First-principles data

r2SCAN+SOC gives the (001) surface of Ta3W4 (I4/mmm) (11.3 Å film) a work function of 4.1 eV.
PET-MAD-S 1.6 (machine-learned potential) predicts that a neutral W vacancy defect (v<sub>W</sub>) (3-fold site) in rhombohedral TaNbW<sub>2</sub>C<sub>3</sub> (No. 160) (28-atom host supercell, chemical potentials taken from the elemental phases) has an E<sub>form</sub> of 2.7 eV.
r2SCAN predicts that HfZr2Cr2N5 (C2/m) has a computed electronic band gap of 0.0 eV.
SG4 gives the (001) face of orthorhombic BaTeS<sub>3</sub> (No. 62) (16.5-Å-thick slab) an EA of 2.8 eV.
PBEsol gives a B substitutional on N (B<sub>N</sub>) in orthorhombic Hf<sub>2</sub>ZrN (No. 65) (1 out of 9) a density of electronic states g(E) within roughly 0.4 eV on either side of the Fermi level of 0.604 states/eV per atom.
HSE06 gives a (101)-cut slab of SrNi<sub>2</sub>Ga<sub>2</sub> (around 12 Å in thickness, indices relative to the ordered structure's axes) a work function of 4.1 eV.
HSE06 gives a neutral As vacancy in La8PtAs3Te4 (R-3m) (32-atom cell) a density of electronic states g(E) within roughly 0.4 eV on either side of the Fermi level of 0.519 states/eV per atom.
TASK gives InGa6As7 (R3) a computed widest DOS gap near the Fermi level E<sub>F</sub> of 1.329 eV and a computed energy separation between the highest filled and lowest empty states of 1.329 eV.
HSE06 gives the (110) surface of V5Cr3 (P4/mmm) (8.2 Å film) a computed electronic band gap of 0.0 eV.
HSE12s gives the (10-10) face of hexagonal Ti<sub>3</sub>In<sub>3</sub>Al<sub>2</sub> (No. 189) (19.2-Å-thick slab) a computed electronic band gap of 0.0 eV.
r2SCAN predicts that neutral antisite Au on the vanadium sublattice (Au<sub>V</sub>) in cubic V<sub>6</sub>IrAu (No. 200) (calculated in a cell of 32 atoms) has an average nearest-neighbor outward relaxation at the defect site of 0.036 Å and a maximum host-atom displacement of 0.171 Å.
PBEsol gives CrFePt6 (P4/mmm, tetragonal) a computed electronic band gap of 0.0 eV.
HSEsol predicts that the (100) face of monoclinic NaAgF<sub>2</sub> (No. 12) (10.9-Å-thick slab) has an EA of 3.3 eV.
SevenNet-l3i5 (machine-learned potential) gives orthorhombic V<sub>6</sub>Cr<sub>2</sub>Mo<sub>3</sub>In (No. 71) a transverse acoustic velocity v<sub>T</sub> in polycrystalline form of 2.384 km s⁻¹ and an elastic-constant Debye temperature T<sub>D</sub> of 331.0 K.
HSE06 gives Ru substituting for Rh in La2RhAs2 (P63/mmc) (1 in 6) a density of electronic states g(E) within roughly 0.4 eV on either side of the Fermi level of 0.308 states/eV per atom.
HSE06 predicts that Al substituting for Zn in Y2Rh2Zn (Immm) (16.7% Al) has a density of electronic states g(E) within roughly 0.4 eV on either side of the Fermi level of 0.387 states/eV per atom.
PBEsol gives orthorhombic LaTaN<sub>2</sub>O (No. 26) a computed widest DOS gap near the Fermi level E<sub>F</sub> of 1.087 eV and a computed energy separation between the highest filled and lowest empty states of 1.087 eV. In experiments on LaTaN2O (alloy, C2/m), the band gap is 1.9 eV (optical measurement).
r2SCAN+D3(BJ) gives a two-dimensional structure of tetragonal Pd<sub>5</sub>SnSe<sub>2</sub> (No. 139) (2 layers thick) an average nearest-neighbor distance of 2.574 Å, a geometric thickness (center to center of the outermost atoms) of 16.04 Å and a mean spacing of neighbouring layers of 9.051 Å.
MS-PBEl gives a Pb substitutional on Al (Pb<sub>Al</sub>) in cubic V<sub>3</sub>Al<sub>2</sub>C (No. 213) (1 out of 8) a density of electronic states g(E) within roughly 0.4 eV on either side of the Fermi level of 0.531 states/eV per atom.
PBEsol predicts that the (100) face of tetragonal K<sub>2</sub>MgSnTe<sub>4</sub> (No. 121) (8.6-Å-thick slab) has a surface energy γ of 0.2 J m⁻².
HSE06 gives a N substitutional on C (N<sub>C</sub>) in orthorhombic GeSiCSn (No. 24) (1 out of 8) a computed widest DOS gap near the Fermi level E<sub>F</sub> of 0.459 eV and a computed energy separation between the highest filled and lowest empty states of 0.000 eV.
rVV10 gives a Hf substitutional on Sn (Hf<sub>Sn</sub>) in trigonal TiSnSe<sub>4</sub> (No. 164) (1 out of 8) an energy of substitution of -2.5 eV.
HISS gives the (001) face of monoclinic Mg<sub>4</sub>Co (No. 15) (3.9-Å-thick slab) a computed electronic band gap of 0.0 eV.
SOGGA gives the (110) face of orthorhombic Cu<sub>2</sub>CdGeSe<sub>4</sub> (No. 31) (10.4-Å-thick slab) an EA of 4.1 eV.
r2SCAN+D3(BJ)-ATM predicts that the (10-10) face of hexagonal Y<sub>6</sub>PdBi<sub>2</sub> (No. 189) (21.7-Å-thick slab) has a surface energy γ of 1.0 J m⁻².
PBEsol predicts that neutral interstitial N (N<sub>i</sub>) in monoclinic WMo<sub>9</sub>Ge<sub>6</sub> (No. 5) (32-atom host supercell, chemical potentials taken from the elemental phases) has an E<sub>form</sub> of 1.2 eV.
r2SCAN predicts that tetragonal CaPd<sub>2</sub>Au<sub>4</sub> (No. 139) has a cell length a of 6.933 Å, a unit-cell edge length c of 5.396 Å, a calculated density of 13.33 g cm⁻³, an average nearest-neighbor distance of 2.781 Å and a shortest interatomic distance of 2.698 Å.
r2SCAN+rVV10 predicts that a Cu substitutional on Mn (Cu<sub>Mn</sub>) in a sheet of Ca<sub>2</sub>MnI<sub>6</sub> (1 out of 4) has a work function of 6.1 eV.
HSE06 gives the (10-10) face of hexagonal ZrCoC (No. 189) (5.1-Å-thick slab) (remark: doubtful: the cells may be in different spin or electronic states, so their differences needn't come from the stated change) a magnetization M of 0.4 μB per atom.
PBEsol gives the (11-20) face of hexagonal ScInS<sub>2</sub> (No. 194) (7.3-Å-thick slab) an EA of 3.3 eV.
r2SCAN predicts that a boron-on-zinc substitution in cubic zinc peroxide (1/8 substitution) has an energy of substitution of 0.4 eV.
PBEsol predicts that the (010) face of monoclinic SrWO<sub>4</sub> (No. 13) (17.3-Å-thick slab) has a computed smallest direct gap of 3.497 eV.